Calculated properties

Within hybrid DFT (HSE06), Mg2ZrIn (C2/m, No. 12) is found to have a mean atomic volume of 21.4 Å³/atom.

Cd4SSeTe2 (Amm2) was studied in DFT (PBEsol), where its m_e* equals 0.05 m_e.

Within DFT (r2SCAN), thortveitite-type In2Ge2O7 (C2/m) (+1.5% biaxial strain in the (001) plane, other dimensions held) is found to have a min. optical phonon freq. at Γ (imag. as negative) of 53.76 cm^-1, a one-third of the trace of the high-frequency dielectric tensor of 3.643 and a n_avg (long-wavelength limit, mean over directions) of 1.909.

ZnHg3Se2STe (Pm, No. 6) was studied in hybrid DFT (HSE06), where its Hg4Se2STe–Zn4Se2STe mixing energy (Pm endmembers as reference) equals 7.343 meV per atom.

CrMoSi4C6 (P3m1, No. 156) was studied in DFT (r2SCAN), where its total magnetic moment per atom equals 0.17 Bohr magnetons per atom.

PtAg5 (Cmmm, No. 65) was studied in EAM (force field), where its mean atomic volume equals 16.3 Å³/atom.

Within r2SCAN+rVV10, PdSiS3 (C2/m, No. 12) (-2.25% uniaxial strain along [010], other dimensions held) (remark: without LO-TO splitting) is found to have a top zone-centre optical mode of 583 cm^-1.

Ta4WMoRu2 (Amm2) was studied in DFT (PBEsol), where its enthalpy of formation equals -0.31 eV atom⁻¹.

Within PET-OMat-S (machine-learned potential), TaNbPt4Al6 (I4/mmm, No. 139) is found to have a single-crystal elastic constant C44 of 77.28 GPa, a Poisson's ratio (Voigt–Reuss–Hill average) of 0.342, a v_L (polycrystal) of 4.309 km/s, a polycrystalline shear wave velocity of 2.114 km/s and a θ_D from the mean sound velocity of 282.5 K.

Within hybrid DFT (HSE06), InAl3Sb4 (P3m1) (+2% biaxial strain in the (11-20) plane) is found to have a perpendicular strain ε_⊥ along the (11-20) normal of -1.132 %.

In the lab, Pt3Al (P4/mbm) shows a formation enthalpy of -280 kJ/mol (quoted from the de Boer 1988 and Pretorius 1991 compilations). D0c Pt3Al was studied in PET-OMat-S (machine-learned potential), where its enthalpy of formation equals -0.70 eV atom⁻¹.

α-O (C2/m) was studied in HSE06+D3(BJ), where its total magnetic moment per atom equals 1.00 Bohr magnetons per atom.